First-principles data

## rutile SnO2 (P42/mnm)
PET-OMAD-S (machine-learned potential) results
C44: 87.45 GPa
Hill-averaged Poisson ratio: 0.348
experiment: C44 103.1 GPa (cassiterite (rutile structure), 298 K), Poisson's ratio 0.29 (298 K)

## TaC (P-62m), on the lattice of TaN
MS2 results
computed band gap Eg: 0.00 eV

## NaN3 (R-3m)
SevenNet-0 (machine-learned potential) results
C44: 9.42 GPa
Hill-averaged Poisson ratio: 0.308
polycrystalline longitudinal sound velocity: 4.958 km s⁻¹
aggregate shear-wave velocity VS: 2.612 km s⁻¹
θD from elastic constants: 350.6 K

## trigonal Al₃AsSb₂ (No. 156)
DFT (PBEsol) results
cell length a: 4.248 angstrom
unit cell dimension c: 10.42 angstrom
volumetric mass density: 4.073 g/cm³
mean NN distance: 2.564 angstrom
minimum first-shell distance around Al: 2.468 angstrom
maximum first-shell Al–neighbour separation r_max: 2.666 angstrom

## zinc-blende gallium monoarsenide (No. 216), (111) biaxial strain, ε = +3%
bond-order (force field) results
strain energy per atom: 18.93 meV/atom
average of the two in-plane principal stresses (tension taken as positive): 4.290 GPa

## c-boron monophosphide, at a pressure of 5 GPa
DFT (r2SCAN) results
volume: 11.3 Å3/atom
experiment: BP (F-43m) at ambient pressure: volume 11.77 Å³/atom (diffraction)

## fluorite-type In₂Au, (001) biaxial strain, ε = -0.8%
DFT-LDA results
electronic DOS in a window of about ±0.2 eV centered on the Fermi energy: 0.341 states/eV per atom
mean magnitude of the group velocity on the Fermi surface: 11.51 10⁵ m/s

## tetragonal Y₂PS (No. 123)
HSEsol results
computed band gap Eg: 0.00 eV

## tetragonal Al₂AgLa (No. 129)
DFT (r2SCAN) results
electronic DOS in a window of about ±0.2 eV centered on the Fermi energy: 0.411 states/eV per atom

## tetragonal K₂BrCl (No. 123)
PET-OMAD-S (machine-learned potential) results
compression modulus: 16 GPa

## cubic Al₄NiCo₃ (No. 229)
DFT (PBEsol) results
electronic DOS in a window of about ±0.4 eV centered on the Fermi energy: 0.527 states/eV per atom
spin polarization ratio near the Fermi energy: 12.79 %
maximum atom-resolved spin moment: 0.241 μB
enthalpy of mixing ΔH_mix from the Pm-3m end members NiAl and CoAl: 14.72 meV/atom

## trigonal cadmium metaarsenate (CdAs₂O₆) (No. 162), +2.25% [0001] uniaxial strain
PET-OMAD-S (machine-learned potential) results
lattice thermal conductivity at 300 K, averaged over x, y and z: 8.244 W/m-K
lattice thermal conductivity perpendicular to the c axis at 300 K: 10.31 W/m-K
lattice contribution to the c-axis thermal conductivity at 300 K: 4.113 W/m-K
average κL at 300 K (isotopically pure): 8.334 W/m-K